hexagonal Na<sub>2</sub>AgAuTe<sub>2</sub> in P-6m2; DFT (r2SCAN); cell volume per atom 26.6 A^3/atom
triclinic C<sub>28</sub>H<sub>24</sub>N<sub>2</sub>O<sub>4</sub>S<sub>4</sub> in P-1; r2SCAN+rVV10; cell volume per atom 10.0 A^3/atom [experiment: volume 10.78 Å³/atom (296 K, diffraction)]
rhombohedral LiYTi<sub>2</sub>O<sub>6</sub> in R3, -0.5% axial strain in the [11-20] direction; DFT (PBEsol); cell volume per atom 10.8 A^3/atom
monoclinic C<sub>6</sub>H<sub>6</sub>N<sub>2</sub>OS<sub>2</sub> in P2<sub>1</sub>, P = 2 GPa; rVV10; cell volume per atom 10.2 A^3/atom [experiment: C6H6N2OS2 (P21) at ambient pressure: volume 11.79 Å³/atom (203 K, diffraction)]
Ca3MgZn3 in Imm2; hybrid DFT (HSE06); cell volume per atom 26.9 A^3/atom
Sn4Ge3Si3 in Imm2, -4.5% biaxial strain in the (001) plane; PET-OMat-S (machine-learned potential); cell volume per atom 26.1 A^3/atom
beta-tin monosulfide in Cmcm, +2% (001) biaxial strain; SCAN+rVV10; cell volume per atom 24.5 A^3/atom [experiment: unstrained SnS (Pnma): volume 24.19 Å³/atom (diffraction)]
D019 MoIr<sub>3</sub>, -0.5% (0001) biaxial strain; DFT (PBEsol); cell volume per atom 14.1 A^3/atom [experiment: unstrained MoIr3 (P63/mmc): volume 14.29 Å³/atom (diffraction)]